Q: What does PET-MAD-S 1.6 (machine-learned potential) give for Ga3SbNAs3 in Amm2 (remark: without LO-TO splitting)?
A: The highest optical phonon frequency at Γ is 495 cm^-1.

Task: estimate the hybrid DFT (HSE06) result for CoFe2Ge in P4/mmm (with the lattice vectors of Fe2SiGe).
Answer: net spin moment 1.86 μB per atom
Experimentally, unstrained CoFe2Ge (F-43m) has a saturation moment per atom of 1.35 μB (polycrystal, 5 K, SQUID magnetometry at 5 T).